{"compound": "Ta4Ir5P5", "space_group": "I-4, No. 82", "system": "under 4 GPa", "method": "vdW-DF2", "calculated band gap [eV]": 0.88}
{"compound": "Pu2Pt2Pb", "space_group": "P4/mbm", "method": "PBEsol+SOC", "net magnetic moment [μB per atom]": 1.84}
{"compound": "LaLiCdAs2", "space_group": "P3m1", "system": "-0.75% biaxial strain in the (0001) plane", "method": "HSE06 hybrid DFT", "calculated smallest direct gap [eV]": 1.609, "hole mass (harmonic mean over directions) [m_e]": 0.224, "energy relative to the unstrained cell [meV/atom]": 1.036, "mean in-plane stress, positive in tension [GPa]": -0.931}
{"compound": "C23H12F3NO6S4", "space_group": "P-1, No. 2", "method": "rVV10", "hole mass (harmonic mean over directions) [m_e]": 5.407}
{"compound": "MnAl6Sn2", "space_group": "P-62m, No. 189", "method": "DFT (PBEsol)", "net magnetic moment [μB per atom]": 0.05}
{"compound": "Na2ZrSeO6", "space_group": "R-3, No. 148", "method": "DFT (PBEsol)", "lowest optical phonon at the zone centre (negative if imaginary) [cm⁻¹]": 71.94, "mean electronic relative permittivity": 4.543, "long-wavelength refractive index (mean over directions)": 2.131}
{"compound": "NbIr", "space_group": "Pmma", "method": "WC", "reflectance at 589 nm [%]": 58.42, "refractive index at 589 nm": 3.933, "extinction coefficient at 589 nm": 3.674, "refractive index at 193 nm": 1.260, "extinction coefficient at 193 nm": 2.799}
{"compound": "NdS3", "space_group": "Cmcm, No. 63", "system": "under 0.5 GPa", "method": "rev-vdW-DF2", "volume [Å³ per atom]": 20.2}
{"compound": "scandium(III) selenide (Sc2Se3)", "space_group": "Fddd, No. 70", "method": "HSEsol", "calculated band gap [eV]": 1.40, "measured": "band gap = 2.13 eV"}
{"compound": "PbSnSTe", "space_group": "R3m, No. 160", "method": "TM", "remark": "doubtful: it includes the strain energy of another functional's geometry", "formation energy [eV per atom]": -0.42}
{"compound": "silver gallium sulfide (AgGaS2)", "space_group": "P3m1, No. 156", "system": "uniaxial strain ε = +3% along [11-20]", "method": "HSE06 hybrid DFT", "lattice constant a [Å]": 3.569, "lattice constant c [Å]": 6.830, "density [g/cm³]": 5.220, "mean distance to the nearest neighbour [Å]": 2.398, "shortest distance from Ag to its first shell of neighbours [Å]": 2.443, "longest distance from Ag to its first shell of neighbours [Å]": 2.881, "measured": "unstrained AgGaS2 (I-42d): density = 4.58 g/cm³"}
{"compound": "RbFeO6I", "space_group": "P312", "system": "at 10 GPa", "method": "PBEsol+U+SOC", "largest spin moment on one atom [μB]": 2.027, "largest orbital moment on one atom, in size [μB]": 0.005}
{"compound": "Y3Co2Zn", "space_group": "P4/mmm", "method": "DFT (PBEsol)", "remark": "doubtful", "elastic constant C11 [GPa]": 152.4}
{"compound": "Pb2SnNb3O9", "space_group": "Cmmm, No. 65", "method": "r²SCAN-L", "calculated band gap [eV]": 0.00}
{"compound": "NbPt2SSe5", "space_group": "P3m1, No. 156", "system": "under 2 GPa", "method": "HSE06+D3(BJ)", "density of states within about 0.2 eV of the Fermi level [states/eV per atom]": 0.212}
{"compound": "Na2CrO4", "space_group": "R-3", "system": "+1% biaxial strain in the (0001) plane, other dimensions held", "method": "r2SCAN meta-GGA", "static dielectric constant": 6.5}
{"compound": "LuBiC3N6", "space_group": "R3, No. 146", "system": "(0001) plane strained biaxially by -1%", "method": "HSE06 hybrid DFT", "calculated smallest direct gap [eV]": 3.999, "energy relative to the unstrained cell [meV/atom]": 1.115, "mean in-plane stress, positive in tension [GPa]": -0.870}
{"compound": "orthorhombic copper germanate", "space_group": "Pmma, No. 51", "method": "rev-vdW-DF2", "volume [Å³ per atom]": 12.1, "measured": "volume = 11.98 Å³/atom (diffraction)"}
{"compound": "Cs4Ca4AsPSb2", "space_group": "C2, No. 5", "method": "PET-OMat-S+D3(BJ) (machine-learned potential)", "energy relative to the I4mm order [meV/atom]": -3.929}
{"compound": "La2Hf2O5Se2", "space_group": "I4/mmm, No. 139", "system": "(001) plane strained biaxially by -1.5%", "method": "HSE06 hybrid DFT", "calculated band gap [eV]": 2.66}
{"compound": "FeCoAl2", "space_group": "P4/mmm", "method": "LDA+SOC", "net magnetic moment [μB per atom]": 0.10}
{"compound": "Rh8Al5Ga3", "space_group": "R3, No. 146", "method": "r2SCAN meta-GGA", "energy relative to the P1 order with 58% unlike pairs [meV/atom]": -0.786}
{"compound": "Zn2STe", "space_group": "I-42d, No. 122", "method": "evGW0@PBEsol", "calculated smallest direct gap [eV]": 2.770}
{"compound": "C18H10Cl2N2O4", "space_group": "P21/c", "system": "at 4 GPa", "method": "PET-MAD-S 1.6+D3(BJ) (machine-learned potential)", "lowest optical phonon at the zone centre (negative if imaginary) [cm⁻¹]": 55.22}
{"compound": "tungsten trioxide (WO3)", "space_group": "P-421m, No. 113", "system": "[110], [001] shear strain component = +1.5%", "method": "r2SCAN meta-GGA", "mean distance to the nearest neighbour [Å]": 1.798, "shortest distance from O to its first shell of neighbours [Å]": 1.776, "longest distance from O to its first shell of neighbours [Å]": 2.014}
{"compound": "SnZn5Te6", "space_group": "P3m1, No. 156", "method": "DFT (PBEsol)", "mean electron effective mass [electron masses]": 0.62}
{"compound": "PtLi7", "space_group": "Fm-3m, No. 225", "method": "HSE06 hybrid DFT", "remark": "doubtful: the k-mesh, or the interpolation on it, may be too coarse", "density of states within about 0.2 eV of the Fermi level [states/eV per atom]": 0.247}
{"compound": "Ga7N2P2Sb3", "space_group": "R3m, No. 160", "method": "PET-OMat-S (machine-learned potential)", "formation energy [eV per atom]": 0.01}
{"compound": "HfZrB", "space_group": "P2/m, No. 10", "system": "(001) plane strained biaxially by -1.6%", "method": "r2SCAN meta-GGA", "longest distance from Zr to its first shell of neighbours [Å]": 3.270, "strain normal to the (001) plane [%]": 0.919}
{"compound": "CaMg2Ag4", "space_group": "I4/mmm, No. 139", "method": "SevenNet-0 (machine-learned potential)", "remark": "without LO-TO splitting", "highest zone-center phonon frequency [cm⁻¹]": 324}
{"compound": "Co5Al", "space_group": "P4/mmm", "method": "MS-B86bl", "volume [Å³ per atom]": 11.2}
{"compound": "bismuth selenide (Bi2Se3)", "space_group": "P31c, No. 159", "system": "(10-10) plane strained biaxially by +2%", "method": "HSE06 hybrid DFT", "mean electron effective mass [electron masses]": 0.26, "measured": "unstrained Bi2Se3 (trigonal, R-3m): electron mass = 0.15 m_e (density-of-states)"}